Simulation summary

1. Ba2TeClF2 in Cmmm: r2SCAN meta-GGA volume per atom 30.1 Å³/atom
2. BaVCl3 in P21/m: r²SCAN+U+rVV10 volume per atom 25.2 Å³/atom
3. Rb2Zn(SeO3)2 in No. 166: r²SCAN+rVV10 volume per atom 15.5 Å³/atom
4. K4MgH6 (potassium magnesium hydride) in No. 167: r²SCAN+rVV10 volume per atom 17.9 Å³/atom
5. Rh5Be4Ge (rhodium beryllium germanide) in No. 12: r2SCAN meta-GGA volume per atom 11.2 Å³/atom
6. V2SiS4 in No. 53: r2SCAN meta-GGA volume per atom 16.2 Å³/atom
7. K2MnS2 (potassium manganese sulfide) in No. 72: r2SCAN meta-GGA volume per atom 26.7 Å³/atom; vs expt.: volume = 27.06 Å³/atom (diffraction)
8. La2SiB7 in Pmc21: r2SCAN meta-GGA volume per atom 12.2 Å³/atom
9. YWN3 (yttrium tungsten nitride) in No. 33: r2SCAN meta-GGA volume per atom 12.0 Å³/atom
10. cesium strontium iodide in No. 63: rev-vdW-DF2 volume per atom 46.5 Å³/atom
11. MoCl4 in P2/m: r²SCAN+rVV10 volume per atom 24.0 Å³/atom
12. Cs2NiO3 (cesium nickel oxide) in No. 71: r2SCAN meta-GGA volume per atom 20.9 Å³/atom